First-principles data

## Bi₂SrO₄ in C2/m
HSE06 results
calculated direct gap E_g^dir: 4.11 eV
ρ: 6.69 g/cc
E_hull (compound itself excluded from the hull): -31 meV atom⁻¹
observed: density 7.392 g/cm³ (from XRD lattice parameters)

## SnGeO₄ in P2₁/c
r2SCAN results
calculated direct gap E_g^dir: 1.92 eV

## MgTeO₄ in Cmmm
HSE06 results
calculated direct gap E_g^dir: 2.94 eV
calculated band gap in the presence of spin-orbit coupling: 2.95 eV
ρ: 5.37 g/cc
E_hull (compound itself excluded from the hull): 20 meV atom⁻¹

## aluminium orthoborate in Cc
HSE06 results
calculated direct gap E_g^dir: 7.58 eV
ρ: 2.84 g/cc
E_hull (compound itself excluded from the hull): 103 meV atom⁻¹

## beryllium dibromide in P4₂/nmc
HSE06 results
calculated direct gap E_g^dir: 5.36 eV

## InAl4As5 in P21
HSE06 results
calculated direct gap E_g^dir: 2.42 eV

## KCuCdTe2 in Pnma
HSE06 results
calculated direct gap E_g^dir: 1.23 eV

## Al₃GaN₄ in P-43m
HSE06 results
calculated direct gap E_g^dir: 4.63 eV
calculated band gap in the presence of spin-orbit coupling: 4.62 eV
observed: Al0.75Ga0.25N (alloy, wurtzite, P63mc): band gap 5.25 eV (film, 300 K, deep-UV photoluminescence); Al3GaN4 (alloy, P63mc): band gap 5.2 eV (film, doped, 295 K, photoluminescence)

## AuAgAs₂Te₂ in P2₁
HSE06 results
calculated direct gap E_g^dir: 0.26 eV

## SnSrF₄ in P4/nmm
HSE06 results
calculated direct gap E_g^dir: 4.64 eV

## MgTlBi in P4/nmm
HSE06 results
calculated direct gap E_g^dir: 0.85 eV

## MgKHF₂ in P-3m1
HSE06 results
calculated direct gap E_g^dir: 6.42 eV

## Ta₂ThCaO₈ in C2
HSE06 results
calculated direct gap E_g^dir: 5.97 eV

## GaAgBa₃Te₅ in Pnma
HSE06 results
calculated direct gap E_g^dir: 1.89 eV

## ZnCdAsP in P2₁2₁2₁
HSE06 results
calculated direct gap E_g^dir: 1.26 eV

## gadolinium disilicate in C2/m
HSE06 results
calculated direct gap E_g^dir: 6.39 eV
calculated band gap in the presence of spin-orbit coupling: 6.28 eV

## MnLi₂Si₂O₆ in Fdd2
r²SCAN+U results
calculated direct gap E_g^dir: 4.13 eV

## GaIrW in F-43m
HSE06 results
calculated direct gap E_g^dir: 0.53 eV

## InGa3S4 in Cmce
HSE06 results
calculated direct gap E_g^dir: 2.22 eV

## MgNaKGeO₄ in Pca2₁
HSE06 results
calculated direct gap E_g^dir: 5.40 eV

## cubic yttrium sesquioxide
HSE06 results
calculated direct gap E_g^dir: 5.68 eV
observed: band gap 5.6 eV (cubic)

## lanthanum(III) selenite in Pnma
HSE06 results
calculated direct gap E_g^dir: 5.11 eV

## caesium lead fluoride in Amm2
HSE06 results
calculated direct gap E_g^dir: 4.37 eV

## AsTeI in R3m
HSE06+D3 results
calculated direct gap E_g^dir: 1.49 eV
calculated band gap in the presence of spin-orbit coupling: 0.98 eV
ρ: 6.10 g/cc
E_hull (compound itself excluded from the hull): 13 meV atom⁻¹